First-principles data

We ran revTPSS on NiZn2Li3Na3O6 [P31m] (remark: doubtful: it includes the strain energy of another functional's geometry) and found that its formation energy per atom is -1.4 eV atom⁻¹. We ran optB88-vdW on Pb2Li2Se3 [C2/m] and found that its formation energy per atom is -0.9 eV atom⁻¹. We ran r²SCAN on Al5AgNi2 [Imm2] and found that its formation energy per atom is -0.2 eV atom⁻¹. When AgCaCl4 [I4/mcm] is calculated with r²SCAN, the formation energy per atom is -1.6 eV atom⁻¹. We ran rVV10 on L12 Pd3Ti and found that its formation energy per atom is -0.6 eV atom⁻¹. Measurements on Pd3Ti (P63/mmc) find a formation enthalpy of -260 kJ/mol. We ran PET-OMat-S (machine-learned potential) on PtZr3S6Se2 [P3m1] (remark: doubtful: it includes the strain energy of another functional's geometry) and found that its formation energy per atom is -1.2 eV atom⁻¹. When Ni2AgCr [F222] is calculated with SOGGA11 (remark: doubtful: it includes the strain energy of another functional's geometry), the formation energy per atom is 0.3 eV atom⁻¹. We ran PET-OMat-S (machine-learned potential) on NiAu2CuSn2 [Immm] and found that its formation energy per atom is -0.1 eV atom⁻¹. We ran r²SCAN on Al5NAs2P2 [R3m] and found that its formation energy per atom is -0.6 eV atom⁻¹. We ran LDA on CoRhAs2 [P21/m] (remark: doubtful: it includes the strain energy of another functional's geometry) and found that its formation energy per atom is -0.4 eV atom⁻¹. We ran LDA on GaSe [I4/mmm] and found that its formation energy per atom is -0.4 eV atom⁻¹. In experiments on GaSe (P-6m2), the formation enthalpy is -159 kJ/mol (298 K). When Mg5Cu [P4/mmm] is calculated with optB88-vdW (remark: doubtful: it includes the strain energy of another functional's geometry), the formation energy per atom is 0.0 eV atom⁻¹. We ran PET-OMat-S (machine-learned potential) on YC2 [C2/c] and found that its formation energy per atom is -0.3 eV atom⁻¹. Measurements on YC2 (I4/mmm) find a formation enthalpy of -105 kJ/mol (298 K, solid-state galvanic cell). We ran GGA-PBEsol on NiFeYBaO5 [P4mm] (remark: doubtful) and found that its formation energy per atom is -2.2 eV atom⁻¹. When Y4PSe2Te [P2/m] is calculated with TPSS, the formation energy per atom is -1.8 eV atom⁻¹. We ran SevenNet-0 (machine-learned potential) on CO2 [Pa-3] (remark: doubtful: it includes the strain energy of another functional's geometry) and found that its formation energy per atom is -1.3 eV atom⁻¹. We ran r²SCAN on Pb3Pt3Se5Te [P3m1] and found that its formation energy per atom is -0.3 eV atom⁻¹. We ran RPA@r²SCAN on HfTi3C2N2 [R-3m] (remark: doubtful: it includes the strain energy of another functional's geometry) and found that its formation energy per atom is -1.3 eV atom⁻¹. When NiCo2La6 [P-31m] is calculated with LDA, the formation energy per atom is -0.1 eV atom⁻¹. We ran GGA-PBEsol on Nb5Ag3 [Cmm2] and found that its formation energy per atom is 0.1 eV atom⁻¹. We ran r²SCAN on V2Mo3 [P4/mmm] and found that its formation energy per atom is -0.1 eV atom⁻¹. We ran GGA-PBEsol on RhLiRbF6 [P312] and found that its formation energy per atom is -2.2 eV atom⁻¹. When C6H8FNS2 [P41] is calculated with r²SCAN+D3(BJ)-ATM, the formation energy per atom is -0.2 eV atom⁻¹. When Hg3Cd3SSe5 [Cm] is calculated with TM (remark: doubtful: it includes the strain energy of another functional's geometry), the formation energy per atom is -0.3 eV atom⁻¹.